* monoclinic ordered In₀.₅Ga₀.₅N (Cm, No. 8): DFT-r2SCAN theoretical minimum direct band gap 0.802 eV [lab value: In0.5Ga0.5N (alloy, wurtzite, P63mc): band gap 1.75 eV (film, 295 K, optical absorption)]
* monoclinic GeSi₂ (Cm, No. 8): DFT-PBEsol theoretical minimum direct band gap 0.256 eV
* Cd2HgF6 (Immm): HSE06@PBE theoretical minimum direct band gap 4.078 eV
* 6H-SiC (P63mc), +4.5% biaxial strain in the (0001) plane: HSE06@PBE theoretical minimum direct band gap 3.991 eV [lab value: unstrained SiC (cubic, F-43m): smallest direct gap 6.0 eV (300 K)]
* wurtzite AlAs (P6₃mc, No. 186): GW (G₀W₀@PBEsol) theoretical minimum direct band gap 2.532 eV [lab value: AlAs (zincblende, F-43m): smallest direct gap 2.95 eV (300 K)]
* ordered Mo₀.₂₅W₀.₇₅Se₂, nanosheet, under an in-plane biaxial strain of +2%: DFT-PBE theoretical minimum direct band gap 1.296 eV
* Pb2SeTe (P21/m): DFT (LDA) theoretical minimum direct band gap 0.453 eV [lab value: PbSe0.5Te0.5 (alloy, Fm-3m): band gap 0.3 eV (300 K, optical gap)]
* trigonal W₃MoS₆Se₂ (P3m1, No. 156), uniaxial [112̄0] strain of +3%, laterally clamped: optB88-vdW theoretical minimum direct band gap 0.803 eV
* monoclinic Ag₂GaAlO₄ (C2/m, No. 12), P = 15 GPa: HSE06@PBE theoretical minimum direct band gap 3.116 eV
* FeSi-type RuSi (P2₁3, No. 198): SCAN theoretical minimum direct band gap 0.419 eV [lab value: band gap 0.31 eV (activated resistivity)]
* trigonal ordered In₀.₅Al₀.₅N (P3m1, No. 156), +1.5% strain applied along the [0001] axis: HSEsol theoretical minimum direct band gap 1.427 eV [lab value: In0.5Al0.5N (alloy, wurtzite, P63mc): optical gap 2.56 eV (film, sputtered on sapphire, degenerate n-type 10^20-10^21 cm-3, Burstein-Moss shifted)]
* tetragonal AgCuGa₂Se₄ (I4̄, No. 82), -2.25% strain applied along the [110] axis: DFT-PBEsol theoretical minimum direct band gap 0.166 eV
* Ba2LuSbO6 (Fm-3m): HSE06@PBE theoretical minimum direct band gap 5.408 eV
* tetragonal Cs₃PtF₅ (P4/mbm, No. 127): rSCAN theoretical minimum direct band gap 3.297 eV
* cubic perovskite RbCdF₃: PBEsol0 theoretical minimum direct band gap 7.331 eV
* Sn2MgO3 (Cmm2): PBE+D3(BJ) theoretical minimum direct band gap 1.324 eV
* fergusonite LaNbO₄ (C2/c, No. 15), ε_biax = +3% in the (001) plane: optB88-vdW (remark: doubtful) theoretical minimum direct band gap 4.063 eV [lab value: unstrained LaNbO4 (monoclinic fergusonite, C2/c): band gap 4.35 eV (powder, UV-vis diffuse reflectance)]
* trigonal ScGa₂N₃ (P3m1, No. 156): HSE03 theoretical minimum direct band gap 3.366 eV
* trigonal Cd₂Mg₆S₅Se₃ (P3m1, No. 156): DFT (LDA) theoretical minimum direct band gap 1.210 eV
* orthorhombic ordered W₀.₂₅Mo₀.₇₅Se₂ (Pmm2, No. 25), biaxially strained by +1.5% in the (010) plane, cell otherwise fixed: HSE06@PBE theoretical minimum direct band gap 1.640 eV
* rhombohedral ZnSiN₂ (R3m, No. 160), ε_biax = -0.8% in the (0001) plane: PBE0@PBE theoretical minimum direct band gap 2.782 eV
* tetragonal TaSbO₅ (I4mm, No. 107), P = 3 GPa: PBE0@PBE theoretical minimum direct band gap 4.659 eV
* trigonal Mo₂S₂SeTe (P3m1, No. 156): DFT-HSE06 theoretical minimum direct band gap 0.889 eV
* Zn2NBr, sheet, +1% biaxial strain in its plane: HSE06@PBE theoretical minimum direct band gap 1.785 eV